Calculated properties

Crystal & Symmetry & Case & Method & Remark & Result & experimental value \\
\hline
HgAl$_{2}$S$_{4}$ & Fd$\bar{3}$m & - & r2SCAN meta-GGA & - & net magnetic moment μ 0.00 μ_B/atom & - \\
CaRuO$_{4}$ & P$\bar{1}$ & - & r2SCAN meta-GGA & - & net magnetic moment μ 0.00 μ_B/atom & - \\
NaGa$_{5}$O$_{8}$ & Cm & - & HSE06 hybrid DFT & - & net magnetic moment μ 0.00 μ_B/atom & - \\
InVO$_{4}$ & P$\bar{1}$ & - & r2SCAN meta-GGA & - & volume 11.3 Å³ per atom & InVO4 (Cmcm): volume = 13.53 Å³/atom (diffraction) \\
NaPd5Si2 & Immm & (001) surface & r2SCAN meta-GGA & - & electron work function 3.53 eV & - \\
Mg$_{2}$ZnAs$_{2}$ & P3m1 & - & r2SCAN meta-GGA & - & E$_{f}$ -0.60 eV/atom & - \\
Zr$_{3}$TaSi$_{2}$ & Fmm2 & - & r2SCAN meta-GGA & - & modulus of rigidity 109.8 GPa; tensile modulus 266 GPa & - \\
Nb$_{2}$Co & I4/mcm & - & r2SCAN meta-GGA & - & bulk modulus 210 GPa & - \\
Y$_{6}$Ir$_{5}$(011) surface & Immm & - & r2SCAN meta-GGA & - & specific surface energy 1.46 J m⁻² & - \\
Magnéli phase V$_{6}$O$_{11}$ & - & - & HSE06 hybrid DFT & - & E (HSE06) 252 GPa; elastic shear modulus μ at the HSE06 level 98 GPa; bulk modulus B 202.7 GPa & - \\
AlV$_{2}$O$_{4}$(312) surface & Fd$\bar{3}$m & - & r2SCAN meta-GGA & - & specific surface energy 2.14 J m⁻² & - \\
Eu$_{2}$HoTaO$_{6}$ & P2$_{1}$/c & - & r2SCAN meta-GGA & 4f moments left out & maximum local magnetic moment 6.68 μB; magnetization 0.00 T; energy by which FM order is favored over the best competing order -2 meV per magnetic atom & - \\
K$_{2}$Na$_{4}$Be$_{2}$O$_{5}$ & P4$_{2}$/mnm & - & r2SCAN meta-GGA & - & bulk modulus 60 GPa & - \\
ScP$_{3}$O$_{9}$ & Cc & - & r2SCAN+rVV10 & - & modulus of rigidity 39 GPa; tensile modulus 92 GPa & - \\
perovskite RbMnF$_{3}$ & Pm$\bar{3}$m & - & r2SCAN+U & - & E$_{f}$ -3.04 eV/atom & - \\
LaNiN & P4$_{2}$/mmc & - & r2SCAN meta-GGA & - & net magnetic moment μ 0.00 μ_B/atom & - \\